{"formula": "ordered Cd0.5Zn0.5O", "sg": "Pmc2_1", "case": "+1% uniaxial strain along [100]", "xc": "LDA", "computed bandgap energy [eV]": 0.00}
{"formula": "MgSiN2", "sg": "P3m1", "xc": "HSE", "computed bandgap energy [eV]": 2.75, "experiment": "MgSiN2 (wurtzite-type superstructure, orthorhombic, Pna21): band gap = 5.6 eV (powder, X-ray absorption and emission spectroscopy)"}
{"formula": "L12 Ni3Pd", "sg": "Pm-3m", "xc": "LDA", "computed bandgap energy [eV]": 0.00}
{"formula": "SrAl2HfO6", "sg": "R32", "xc": "GGA-PBEsol", "computed bandgap energy [eV]": 3.83}
{"formula": "InN", "sg": "F-43m", "xc": "HSE", "computed bandgap energy [eV]": 0.39, "experiment": "band gap = 0.61 eV (zincblende, direct)"}
{"formula": "CaSeO4", "sg": "Cmcm", "xc": "HSE06@PBE", "computed bandgap energy [eV]": 5.95}
{"formula": "PBr3", "sg": "P6_3", "case": "-0.5% biaxial strain in the (0001) plane", "xc": "r²SCAN+D3(BJ)", "computed bandgap energy [eV]": 3.29}
{"formula": "MnFe2PdNi8", "sg": "Pmmm", "xc": "WC", "computed bandgap energy [eV]": 0.00}
{"formula": "CuGe2Zn3O6", "sg": "P4mm", "case": "at 1.5 GPa", "xc": "rev-vdW-DF2", "computed bandgap energy [eV]": 0.00}
{"formula": "GaNbSe4", "sg": "P2/m", "xc": "r²SCAN+rVV10", "computed bandgap energy [eV]": 0.00}
{"formula": "HgGeSe2", "sg": "Pmn21", "xc": "GGA-PBEsol", "remark": "doubtful: the k-points may have missed a band edge, or a crossing of bands", "computed bandgap energy [eV]": 0.38}
{"formula": "Cd3SSeTe", "sg": "P3m1", "case": "-1.5% biaxial strain in the (0001) plane", "xc": "PBEsol0", "computed bandgap energy [eV]": 1.09}
{"formula": "Suzuki-type Li6MgCl8", "xc": "r²SCAN", "computed bandgap energy [eV]": 7.05}
{"formula": "ordered Sn0.5Ge0.5Se", "sg": "Pm", "case": "+1.2% shear strain between [001] and [010]", "xc": "PBEsol0", "remark": "doubtful: the step to a band edge, which was taken from another method's bands, may not hold here", "computed bandgap energy [eV]": 0.84}
{"formula": "TiRuO4", "sg": "P2_1/c", "xc": "GGA-PBE", "computed bandgap energy [eV]": 0.00}
{"formula": "ordered Sc0.5Al0.5N", "sg": "P3m1", "case": "at 15 GPa", "xc": "GW (G₀W₀@PBEsol)", "computed bandgap energy [eV]": 3.16}